In8Se12S3 [C2/c] by HSE06 -> calculated band-gap energy 2.18 eV
zinc-blende ZnS [F-43m] by DD-r2SCANH with spin-orbit coupling -> calculated band-gap energy 3.82 eV [lab value: band gap 3.54 eV (β, 300 K)]
Sr16TiSn15O48 [I4/m] by HSE06 -> calculated band-gap energy 3.78 eV
NaScGe2O6 pyroxene by an optimally tuned hybrid with spin-orbit coupling -> calculated band-gap energy 6.93 eV
ordered GaAs0.875P0.125 [F-43m] by DD-r2SCANH with spin-orbit coupling -> calculated band-gap energy 1.42 eV
Cd2ZnSe3 [Imm2] by DD-r2SCANH with spin-orbit coupling -> calculated band-gap energy 1.91 eV [lab value: Cd2ZnSe3 (alloy, P63mc): band gap 1.99 eV (295 K, photoluminescence)]
gallium oxide (Ga2O3) [Pbcn], start: r²SCAN by GW (G0W0 from r2SCAN) -> calculated band-gap energy 4.96 eV [lab value: Ga2O3 (phase not stated): band gap 4.8 eV (native surface oxide on Ga)]
arsenic pentaselenide (As2Se5) [Fdd2] by r2SCAN -> calculated band-gap energy 1.90 eV
PbIn2S4 [Pnma] by HSE06 -> calculated band-gap energy 2.14 eV
NiAl2Se4 [P-3m1] by HSE06 -> calculated band-gap energy 2.25 eV
Ti24Ge8C16O [P-6m2], no spin by r2SCAN -> calculated band-gap energy 0.00 eV
Ti2AsPo2 [R-3m] by r2SCAN+rVV10 -> calculated band-gap energy 0.00 eV
Nb2Se [P4/nmm] by optB86b-vdW -> calculated band-gap energy 0.00 eV
KCuTe2 [P42/ncm] by HSE06 -> calculated band-gap energy 1.17 eV
rocksalt strontium selenide [Fm-3m] by evGW0 -> calculated band-gap energy 4.24 eV [lab value: band gap 3.81 eV (NaCl structure, 2 K, indirect, X-Gamma)]
Sr2Bi2Se5 [P-3m1] by r2SCAN+rVV10 -> calculated band-gap energy 0.96 eV
Mg4Al3Ru(HPO4)4(PO4)4·8H2O [P1] by HSE06 -> calculated band-gap energy 2.83 eV
GeAs2Se4 [R-3m] by DD-r2SCANH with spin-orbit coupling -> calculated band-gap energy 0.67 eV
TiZn2In [P4/mmm] by r2SCAN+rVV10 -> calculated band-gap energy 0.00 eV
RbGdO2 [R-3m] by HSE06 -> calculated band-gap energy 4.95 eV
NaAg3TiSe4 [P-43m] by HSE06 -> calculated band-gap energy 2.23 eV
Cs12Hg12GaSb11Se36 [Cm] by HSEsol -> calculated band-gap energy 1.73 eV
lithium scandate (LiScO2) [I41/amd] by DD-r2SCANH -> calculated band-gap energy 6.94 eV
LiTl3O2 [P-1] by HSE06 -> calculated band-gap energy 1.24 eV